First-principles data

compound	symmetry	case	theory	result	experiment
Si2MoWO10	P-1, triclinic	-	B1WC	computed band gap 3.4 eV	-
ZrNb2N3	P4/nmm	-	HSE06	volume 11 Å³/atom	-
alpha-Sn	Fd-3m	-1% uniaxial strain along [110]	PET-MAD-S 1.6 (machine-learned potential)	volume 35 Å³/atom	unstrained Sn (Fd-3m): volume 34.19 Å³/atom (diffraction)
ScAl3	R-3m, rhombohedral	using the YAl3 cell parameters	LDA	density of states within about 0.4 eV of the Fermi level 0.413 states/eV per atom	-